With SG4, we obtain for SrPd₂Al₃ (space group P6/mmm, #191) a volume of 18.5 Å³/atom.
Calculations on BaSr3Mg2As4 (space group Cm) with HISS yield a volume of 29.8 Å³/atom.
Calculations on Zr₂Sn₂PtS₁₀ (space group P3̄m1, #164) (pressurized to 1 GPa) with PET-OMat-S+D3(BJ) (machine-learned potential) yield a volume of 20.7 Å³/atom.
With HISS+SOC, we obtain for RuPtRhAl₃ (space group Amm2, #38) a volume of 13.9 Å³/atom.
Calculations on Ta₂Ga (space group I4/mmm, #139) with PET-OMAD-S (machine-learned potential) yield a volume of 16.8 Å³/atom.
With r2SCAN-L, we obtain for SrCa₂PbTeSe₃ (space group Pm, #6) a volume of 29.6 Å³/atom.
Calculations on GaAlSSe₂ (space group Cc, #9) (biaxially strained by -1.5% in the (001) plane) with PBEsol yield a volume of 22.9 Å³/atom.
With PBEsol, we obtain for C₃Si (space group Pmma, #51) a volume of 8.0 Å³/atom.
With PET-OMat-S (machine-learned potential), we obtain for AgCu3Pt2 (space group P3m1) a volume of 14.2 Å³/atom.
With PET-OMAD-S (machine-learned potential), we obtain for Ag₃AsO₄ (space group P4̄3n, #218) (biaxially strained by +2% in the (001) plane) a volume of 14.4 Å³/atom. Experiment gives unstrained Ag3AsO4 (P-43n) a volume of 14.31 Å³/atom (diffraction).
With PBEsol, we obtain for CaZn₂SSe₂ (space group I4̄m2, #119) a volume of 24.5 Å³/atom.
With PBEsol, we obtain for SnO₂ (space group Ibam, #72) a volume of 17.1 Å³/atom. Experimentally, SnO2 (P42/mnm) has a volume of 11.92 Å³/atom (diffraction).
With PET-MAD-S 1.6 (machine-learned potential), we obtain for Rb₃Sc₃Te₄Se₂ (space group C2/m, #12) a volume of 32.0 Å³/atom.
Calculations on YCo₂P₂ (space group I4/mmm, #139) (biaxially strained by -1.6% in the (100) plane) with HSE06 yield a volume of 13.3 Å³/atom.
Calculations on ZnHfF₆ (space group R3̄, #148) with PBEsol+U yield a volume of 15.9 Å³/atom.
Calculations on phi-AgIn₂ (space group I4/mcm, #140) (biaxially strained by -3% in the (001) plane) with PET-MAD-S 1.6 (machine-learned potential) yield a volume of 22.0 Å³/atom. In the lab, unstrained AgIn2 (I4/mcm) shows a volume of 22.17 Å³/atom (diffraction).